Computed values

GeMnO4 (space group No. 14) | derived from a Pourbaix diagram (r²SCAN+U, with tabulated energies of ions and oxides) | max. ΔG_pbx per Mn atom (pH 0, 1.23 to 1.8 V) 0.74 eV
BiMnNbO6 (space group P312), pH: 0 | derived from a Pourbaix diagram (r²SCAN, with tabulated energies of ions and oxides) | max. ΔG_pbx per Mn atom (pH 0, 1.23 to 1.8 V) 0.97 eV